In the lab, MoAs2 (C2) shows a volume of 16.77 Å³/atom (diffraction).
Q: What does GGA-PBEsol give for MoAs2 (space group C2/m)?
A: The mean atomic volume is 16.6 A^3/atom.

Q: What does MACE-MPA-0 (machine-learned potential) give for SiGeN2O (space group Cc)?
A: The mean atomic volume is 13.2 A^3/atom.

Q: What does GGA-PBE give for a neutral missing Se atom (VSe) (site 4 of 7) in ordered WSe1.75Te0.25 (space group Pm) (24-atom supercell, referenced to the pure elements) (remark: doubtful: it includes the strain energy of another functional's geometry)?
A: The defect formation energy is 2.80 eV.

Q: What does r2SCAN meta-GGA give for In substituting for Sn (site 1 of 5) in SnGe (space group Imm2) (20% In)?
A: The a is 4.191 angstrom, the cell parameter along the b axis is 4.328 angstrom, the lattice parameter c is 31.68 angstrom, the mean dopant–neighbour distance over the 4 closest atoms is 2.750 angstrom and the per-atom volume change ΔV/V0 is -0.507 %.

Task: estimate the r2SCAN meta-GGA result for Lu replacing La (LuLa) in La2Mg17 (space group R-3m) (1 out of 4).
Answer: a 10.28 angstrom, lattice parameter c 15.23 angstrom, mean dopant–neighbour distance over the 19 closest atoms 3.746 angstrom and per-atom volume change ΔV/V0 -1.141 %

Task: estimate the DFT-LDA result for a NiPt(10-10) slab (space group R-3m) (4.6 Å slab).
Answer: magnetic moment per atom 0.49 Bohr magnetons per atom

Q: What does HSE06@PBE give for a two-dimensional (2D) nanosheet of ordered GaTeCl0.5I0.5 (space group P2/m) (1 ML)?
A: The calculated Eg^dir is 2.744 eV.

Q: What does HSE06@PBE give for a wurtzite SnC(11-20) slab (space group P6_3mc) (film thickness: 3.5 Å, termination: H)?
A: The calculated Eg^dir is 4.971 eV.

Q: What does DFT-LDA give for a LaYO3(11-20) slab (space group P-3m1) (3.8 Å slab)?
A: The average nearest-neighbor distance is 2.149 angstrom, the height difference between the highest and lowest nuclei in the film is 2.058 angstrom and the shortest interatomic distance is 2.079 angstrom.

Q: What does MACE-MPA-0+D3(BJ) (machine-learned potential) give for ordered W0.5Mo0.5SSe (space group Cm)?
A: The heat of formation is -0.80 eV per atom.

Task: estimate the GGA-PBEsol result for the (001) surface of TiCoSi (space group Pnma) (10.2 Å film).
Answer: density of states N(E) averaged over approximately EF ± 0.2 eV 1.054 states/eV per atom

Task: estimate the r2SCAN+rVV10 result for a neutral O self-interstitial (O_i) in YScSi2O7 (space group C2) (33-atom supercell, referenced to the pure elements) (remark: doubtful: it includes the strain energy of another functional's geometry).
Answer: defect formation energy 1.60 eV

Task: estimate the GGA-PBE result for InGaAlN3 (space group P3m1) (under -1.5% of biaxial strain in the (0001) plane (on the ordered crystal's own axes)).
Answer: calculated largest spacing between adjacent energy levels near the Fermi level 0.703 eV and calculated occupied-unoccupied gap 0.703 eV

Q: What does r2SCAN meta-GGA give for an AuCuSnBi(11-20) slab (space group P3m1) (6.7 Å slab)?
A: The density of states N(E) averaged over approximately EF ± 0.2 eV is 0.518 states/eV per atom.

Task: estimate the GGA-PBEsol result for a WC-type VN(11-20) slab (6.8 Å slab).
Answer: density of states N(E) averaged over approximately EF ± 0.2 eV 0.669 states/eV per atom

When Mo (bcc, Im-3m) is measured, the mean surface energy is 2.2 J/m².
Q: What does DFT-LDA give for a Mo(111) slab (space group Im-3m) (3.6 Å slab) (remark: doubtful: it includes the strain energy of another functional's geometry)?
A: The surface energy σ is 3.48 J/m^2.

Measurements on WSSe (P3m1) find an optical gap of 1.84 eV (film, 1 layer, photoluminescence band centre).
Q: What does HSE06@PBE give for a two-dimensional (2D) nanosheet of WSSe (space group P-3m1) (2-layer)?
A: The calculated band gap is 1.84 eV.

Q: What does HSE06 hybrid DFT give for YSc2InN4 (space group I-4m2)?
A: The calculated Eg^dir is 1.825 eV.

Task: estimate the optB88-vdW result for a neutral S vacancy (site 7 of 7) in NbW3S7Se (space group P3m1) (36-atom cell) (remark: doubtful: the average over energy may be far from the value at the Fermi level itself, and can even change the other way).
Answer: density of states N(E) averaged over approximately EF ± 0.4 eV 0.197 states/eV per atom

Q: What does rev-vdW-DF2 give for Bi3SbS2Te2Se2 (space group Cm)?
A: The formation energy referenced to the Cm phases of Bi3SbS2Te4 and Bi3SbS2Se4 is -10.94 meV per atom.

Task: estimate the AM05 result for a TaNbN(11-20) slab (space group P3m1) (7.7 Å slab).
Answer: WF 3.05 eV

Task: estimate the RPBE result for a NbS2(001) slab (space group I4_1/amd) (4.8 Å slab) (remark: doubtful: it includes the strain energy of another functional's geometry).
Answer: surface energy σ 0.22 J/m^2

Task: estimate the HSE06@PBE result for the (11-20) surface of CdZnS2 (space group P3m1) (7.9 Å film).
Answer: calculated band gap 3.21 eV

In experiments on bulk SiO2 (P42/mnm), the optical gap is 8.75 eV (single crystal, 290 K, optical absorption threshold).
Task: estimate the PBE+D3 result for an α-cristobalite SiO2(100) slab (space group P4_32_12) (5.0 Å slab).
Answer: calculated Eg^dir 6.700 eV

Task: estimate the DFT-LDA result for Al4As3N (space group Pm-3m) (remark: doubtful: the cell and its end members may not have kept one structure).
Answer: formation energy referenced to the Fm-3m phases of AlN and AlAs 522.7 meV per atom

Q: What does GGA-PBEsol give for C substituting for N (site 2 of 6) in ScAlN2 (space group P3m1) (1 in 18)?
A: The substitutional energy is 5.11 eV.

Task: estimate the WC result for the (101) surface of BaNi2P2 (space group I4/mmm) (11.3 Å film).
Answer: density of states N(E) averaged over approximately EF ± 0.2 eV 0.682 states/eV per atom

Task: estimate the GGA-PBEsol result for neutral N in an interstitial position (N_i) in Mo3Ag (space group P2/m) (24-atom cell, Mo-rich growth conditions).
Answer: defect formation energy -0.82 eV

Task: estimate the GGA-PBEsol result for ordered HgAl1.5In0.5Se4 (space group C2).
Answer: a 8.108 angstrom, cell parameter along the b axis 11.04 angstrom and lattice parameter c 8.113 angstrom

Q: What does GGA-PBEsol give for a β-LiAl(110) slab (6.7 Å slab)?
A: The surface energy σ is 0.82 J/m^2.

Experimentally, BaTiO3 (Pm-3m) has a volume of 12.87 Å³/atom (diffraction).
Q: What does DFT-LDA give for cubic BaTiO3?
A: The mean atomic volume is 12.3 A^3/atom.

Q: What does GGA-PBE give for Fe substituting for Ni in NbNiSi (space group F-43m) (1 in 8) (remark: doubtful: it includes the strain energy of another functional's geometry)?
A: The substitutional energy is -0.98 eV.